Formula; Symmetry; System; Theory; Remark; Result; experimental value
rhombohedral Ti₂GaC; R3m, No. 160; substitutional Si impurity at the C site (Si(C)), 1 in 7; r2SCAN; -; substitution energy 3.37 eV; -
tetragonal Nb₅W₃ (110) surface; P4/mmm, No. 123; 9.1 Å film; r2SCAN+SOC; -; surface energy 2.66 J/m2; -
tetragonal Y₂CuZnAs₂O₂; P4̄m2, No. 115; -; optB88-vdW; -; density of states within about 0.4 eV of the Fermi level 0.213 states/eV per atom; -
wadsleyite (magnesium orthosilicate); Imma, No. 74; substitutional Mo impurity at the Mg site (Mo(Mg)) (site 2 of 3), 1 in 16; AK13; doubtful: differences from other cells or methods may come from unequal k-meshes, smearings or other settings; largest spin moment on one atom 1.787 μB; -
rhombohedral SnSbSe₃; R3̄, No. 148; -; r2SCAN0; doubtful: the run may have ended in a false, metastable or unconverged electronic or spin state; median energy of the optical transitions 3.349 eV; -
SrCrF4; I4/mcm; -; TASK; -; largest spin moment on one atom 3.860 μB; -
monoclinic Sr₂ZnAl₃; Cm, No. 8; -; HSE06; doubtful: it includes the strain energy of another functional's geometry; formation energy -0.27 eV/atom; -
triclinic bismuth tantalate; P1̄, No. 2; substitutional Ni impurity at the Bi site (Ni(Bi)) (site 2 of 2), 25% Ni; r2SCAN+rVV10; doubtful; calculated widest gap near the Fermi level 1.149 eV; undoped BiTaO4 (P-1): band gap 3.06 eV (powder, UV-vis diffuse reflectance)
monoclinic Ti₂Pt₃S₅Se₅; Cm, No. 8; two-dimensional structure, 1 layer; HISS; doubtful: the cells may differ in a second way, such as a distortion that only some of them made, so their differences needn't come from the stated change; calculated band gap 1.64 eV; -
orthorhombic LiCaAs (001) surface; Pnma, No. 62; 11.8 Å film; PBEsol; -; electron affinity 1.86 eV; -
CuS2; R-3m; -; r2SCAN; -; "lattice constant a 3.655 Å; lattice constant c 13.35 Å"; -
monoclinic Ni₄ZnO₅ (100) surface; C2/m, No. 12; 12.8 Å film; HISS; not the ground state; largest spin moment on one atom 1.762 μB; -
SrCaSn; -; (110)-cut slab, about 11 Å thick, with Mg for the outermost Ca; r2SCAN; -; electron affinity 2.91 eV; -
trigonal MgZn₇S₇Se; P3m1, No. 156; neutral S-site vacancy (V(S)) (site 7 of 7), 48-atom cell, from the pure elements; r2SCAN; -; formation energy 4.25 eV; -
ScInAl; -; (112̄0)-cut slab, about 14 Å thick; LDA; -; density of states within about 0.2 eV of the Fermi level 0.527 states/eV per atom; -
hexagonal Ca₅P₃H; P6₃/mcm, No. 193; neutral P-site vacancy (V(P)), 36-atom cell, from the pure elements; HSE06; doubtful: it includes the strain energy of another functional's geometry; formation energy 4.55 eV; -